MACE-MPA-0 (machine-learned potential) run on Ba2Ru3O8 in C2/m finished: cell volume per atom = 15.4 Å³/atom
PBEsol run on Ti in Fm-3m finished: cell volume per atom = 16.6 Å³/atom; vs lab value: Ti (P63/mmc): volume 17.66 Å³/atom (diffraction)
PBEsol run on K2FeO4 in Cmcm finished: cell volume per atom = 17.5 Å³/atom
r2SCAN run on Nb2VNi in Ama2, -0.8% uniaxial strain along [010] finished: cell volume per atom = 15.0 Å³/atom
SevenNet-0 (machine-learned potential) run on Zr₄FeIr₃ in No. 139 finished: cell volume per atom = 17.8 Å³/atom
PBEsol run on Ba₂GaSnAs in No. 11 finished: cell volume per atom = 34.4 Å³/atom
MACE-MPA-0+D3(BJ) (machine-learned potential) run on C₄H₅F₂NO₂ in No. 14, 1.5 GPa (remark: doubtful: it relaxed to a cell whose proportions differ from the given one's by over 8%) finished: cell volume per atom = 9.1 Å³/atom; vs lab value: C4H5F2NO2 (P21/c) at ambient pressure: volume 9.49 Å³/atom (293 K, diffraction)
SevenNet-0 (machine-learned potential) run on Hf₅VC₆ in No. 12 finished: cell volume per atom = 12.1 Å³/atom
PBEsol run on HfV₂SiC₄ in No. 156 finished: cell volume per atom = 11.8 Å³/atom
HSE06 run on Sr₃Rh₇Cu₂ in No. 166, 10 GPa finished: cell volume per atom = 16.6 Å³/atom
HSE06 run on Co₅Ge in No. 164, 5 GPa finished: cell volume per atom = 11.6 Å³/atom
SevenNet-l3i5 (machine-learned potential) run on rock-salt NaF in Fm-3m, +0.8% biaxial strain in the (001) plane finished: cell volume per atom = 13.1 Å³/atom; vs lab value: unstrained NaF (Fm-3m): volume 12.44 Å³/atom (303 K, diffraction)